Simulation summary

Within DFT-r2SCAN, Ba2HfZrO6 in P4/mmm is found to have a lattice parameter a of 4.191 Å and a c-axis lattice parameter of 8.383 Å.

Within rev-vdW-DF2, orthorhombic GeS in Pnma is found to have a lattice parameter a of 10.60 Å, a lattice parameter b of 3.685 Å and a c-axis lattice parameter of 4.283 Å. In the lab, it shows a = 10.44, b = 3.65, c = 4.3 Å (diffraction, on the paper's own axes).

A bromine-for-tellurium substitution (BrTe) (site 3 of 5) in S1 Sb4 Te5 in P1 (1/15 substitution) was studied in PBE+D3(BJ), where its lattice parameter a equals 4.251 Å, its lattice parameter b equals 7.310 Å, its c-axis lattice parameter equals 10.08 Å, its average nearest-neighbor distance at the 3-coordinate dopant site equals 3.043 Å and its change in cell volume per atom equals 0.214 %.

Within DFT-PBE, N2 Nb1 Ta1 in P-6m2 is found to have a lattice parameter a of 2.956 Å and a c-axis lattice parameter of 11.57 Å.

Within DFT-PBEsol, a germanium-for-aluminum substitution (GeAl) (5-fold site) in Al4 Sr1 in I4/mmm (12.5% Ge doping) is found to have a lattice parameter a of 4.443 Å, a c-axis lattice parameter of 10.99 Å, an average nearest-neighbor distance at the 5-coordinate dopant site of 2.646 Å and a change in cell volume per atom of -0.758 %.

Within DFT (LDA), a phosphorus-for-oxygen substitution (PO) in Al1 C2 Li1 O6 in R-3 (1/24 substitution) is found to have a lattice parameter a of 4.604 Å, a c-axis lattice parameter of 15.26 Å, an avg. dopant–NN distance of 1.723 Å and a change in cell volume per atom of 10.09 %.

Within DFT-r2SCAN, a carbon-for-nitrogen substitution (CN) (site 1 of 3) in Hf1 Mo3 N6 Nb2 in P-6m2 (4.17% C doping) is found to have a lattice parameter a of 2.950 Å, a c-axis lattice parameter of 16.70 Å, an average nearest-neighbor distance at the 6-coordinate dopant site of 2.181 Å and a change in cell volume per atom of 0.022 %.

A vanadium-for-molybdenum substitution in scheelite-type strontium molybdate in I4_1/a (1/4 substitution) was studied in DFT-PBE, where its lattice parameter a equals 5.440 Å, its c-axis lattice parameter equals 12.25 Å, its average nearest-neighbor distance at the 4-coordinate dopant site equals 1.733 Å and its change in cell volume per atom equals -0.642 %.

A carbon-for-nitrogen substitution (CN) (site 3 of 3) in Hf4 N5 Ti1 in R-3m (20% C doping) was studied in DFT-PBE, where its lattice parameter a equals 3.194 Å, its c-axis lattice parameter equals 38.88 Å, its average nearest-neighbor distance at the 6-coordinate dopant site equals 2.219 Å and its change in cell volume per atom equals 1.463 %.

Bi substituting for Cd (next to 4 Br and 2 S) in CdSbS2Br in C2/m (1 in 6) was studied in DFT-r2SCAN, where its lattice parameter a equals 13.01 Å, its lattice parameter b equals 4.055 Å, its c-axis lattice parameter equals 9.936 Å, its average nearest-neighbor distance at the 6-coordinate dopant site equals 2.848 Å and its change in cell volume per atom equals 3.523 %.

Within DFT-r2SCAN, a phosphorus-for-carbon substitution (PC) (next to 3 Nb and 3 W) in C2 Nb1 W1 in P-6m2 (1/16 substitution) is found to have a lattice parameter a of 3.144 Å, a c-axis lattice parameter of 10.62 Å, an average nearest-neighbor distance at the 6-coordinate dopant site of 2.404 Å and a change in cell volume per atom of 3.149 %.

Within DFT-PBE, epsilon-AuSn2 is found to have a lattice parameter a of 7.051 Å, a lattice parameter b of 7.161 Å and a c-axis lattice parameter of 12.12 Å. As measured, it has a = 6.909, b = 7.037, c = 11.789 Å (diffraction, on the paper's own axes).

Bi substituting for Se (site 4 of 5) in W3MoS3Se5 in P3m1 (1 in 15) was studied in PBE+D3(BJ), where its lattice parameter a equals 3.225 Å, its c-axis lattice parameter equals 25.46 Å, its average nearest-neighbor distance at the 3-coordinate dopant site equals 2.883 Å and its change in cell volume per atom equals 1.270 %.

Within DFT-PBEsol, Cd2 Se1 Te2 Zn1 in Imm2 is found to have a lattice parameter a of 4.370 Å, a lattice parameter b of 4.402 Å and a c-axis lattice parameter of 18.72 Å.

A (11-20)-oriented slab of niobium mononitride (thickness ≈ 9 Å) was studied in DFT-PBE, where its lattice parameter a equals 2.881 Å, its lattice parameter b equals 5.127 Å, its ⟨d_NN⟩ equals 2.159 Å and its thickness d from the bottommost to the topmost atom equals 7.210 Å.

Al3 Cu2 Ni1 in P2/m was studied in DFT-PBE, where its lattice parameter a equals 5.113 Å, its lattice parameter b equals 4.152 Å and its c-axis lattice parameter equals 7.263 Å.

F substituting for O (site 4 of 6) in W3MoO12 in P4 (8.33% F) was studied in DFT-PBEsol, where its lattice parameter a equals 5.356 Å, its c-axis lattice parameter equals 7.731 Å and its avg. dopant–NN distance equals 2.009 Å.

An yttrium-for-scandium substitution (YSc) (site 1 of 2) in Ga1 In3 N6 Sc2 in P4mm (1/8 substitution) was studied in DFT-PBE, where its lattice parameter a equals 3.260 Å, its c-axis lattice parameter equals 13.76 Å, its average nearest-neighbor distance at the 6-coordinate dopant site equals 2.383 Å and its change in cell volume per atom equals 1.249 %.

CdI2-type tin(IV) selenide was studied in PBE+D3(BJ), where its lattice parameter a equals 3.847 Å and its c-axis lattice parameter equals 5.978 Å. Experimentally, it has a = 3.81, c = 6.14 Å (single crystal).

Within DFT-PBEsol, an isolated sheet of Mo1 S2 Se2 W1 (in-plane strain ε_xx = ε_yy = +2.25%) is found to have a lattice parameter a of 3.276 Å, a lattice parameter b of 5.672 Å and a thickness d from the bottommost to the topmost atom of 3.310 Å.

Ta substituting for Nb in NbSF2 in P4/mmm (25% Ta) was studied in DFT-PBEsol, where its lattice parameter a equals 4.056 Å, its c-axis lattice parameter equals 4.672 Å, its average nearest-neighbor distance at the 4-coordinate dopant site equals 2.004 Å and its change in cell volume per atom equals 0.075 %.

An aluminum-for-tin substitution (AlSn) in cotunnite-type tin(II) chloride in Pnma (12.5% Al doping) was studied in rev-vdW-DF2, where its lattice parameter a equals 7.866 Å, its lattice parameter b equals 4.191 Å, its c-axis lattice parameter equals 9.475 Å, its average nearest-neighbor distance at the 7-coordinate dopant site equals 2.794 Å and its change in cell volume per atom equals 0.510 %.

Within DFT-PBEsol, Si substituting for As (site 2 of 4) in Ga3Al2As4Sb in Cm (1 in 12) is found to have a lattice parameter a of 7.043 Å, a lattice parameter b of 4.071 Å, a c-axis lattice parameter of 16.85 Å, an average nearest-neighbor distance at the 4-coordinate dopant site of 2.404 Å and a change in cell volume per atom of -0.729 %.

A tungsten-for-hafnium substitution (WHf) in monoclinic hafnia in P2_1/c (1/8 substitution) was studied in DFT-PBE, where its lattice parameter a equals 5.153 Å, its lattice parameter b equals 5.194 Å, its c-axis lattice parameter equals 5.332 Å, its average nearest-neighbor distance at the 7-coordinate dopant site equals 2.122 Å and its change in cell volume per atom equals -1.036 %.